{"formula": "AgAl3", "sg": "Cmmm", "case": "uniaxial strain ∥ [010]: -0.8%", "xc": "GGA-PBEsol", "distance from aluminum to the furthest atom in its first coordination sphere [Å]": 2.865}
{"formula": "Ba8Pb2AsP", "sg": "Amm2", "xc": "AM05", "V/N [Å³/atom]": 40}
{"formula": "Ca3ZnO4", "sg": "P-6m2", "xc": "GGA-PBE", "formation energy [eV per atom]": -2.5}
{"formula": "diamond-cubic Ge", "sg": "Fd-3m", "xc": "GGA-PBEsol", "bulk modulus [GPa]": 67, "lab value": "bulk modulus 75.2 GPa (diamond, 300 K)"}
{"formula": "In2Ga2P3Sb", "sg": "Amm2", "xc": "GGA-PBEsol", "remark": "without LO-TO splitting", "maximum zone-center phonon frequency (no LO-TO splitting) [cm^-1]": 328}
{"formula": "NiPtF6", "sg": "R-3", "case": "+0.75% biaxial strain in the (0001) plane", "xc": "LDA", "lattice constant a [Å]": 4.803, "c [Å]": 13.36, "volumetric mass density [g/cm^3]": 6.866, "average nearest-neighbor distance ⟨d_NN⟩ [Å]": 1.929, "distance from nickel to the closest atom in its first coordination shell [Å]": 1.926, "distance from nickel to the furthest atom in its first coordination sphere [Å]": 1.926, "lab value": "unstrained NiPtF6 (LiSbF6 type, R-3): density 6.35 g/cm³ (powder); unstrained NiPtF6 (R-3): a = 5.005 Å (X-ray diffraction)"}
{"formula": "Ru5Pt3", "sg": "P-6m2", "case": "+2.4% (0001) biaxial strain, out-of-plane dimension fixed", "xc": "r²SCAN", "computed VBM–CBM gap [eV]": 0.0}
{"formula": "GeBiSbS4", "sg": "I-4m2", "case": "at 6 GPa", "xc": "GGA-PBEsol", "lattice constant a [Å]": 5.353, "c [Å]": 10.42, "volumetric mass density [g/cm^3]": 5.912, "average nearest-neighbor distance ⟨d_NN⟩ [Å]": 2.623, "distance from bismuth to the closest atom in its first coordination shell [Å]": 2.677, "distance from bismuth to the furthest atom in its first coordination sphere [Å]": 2.760}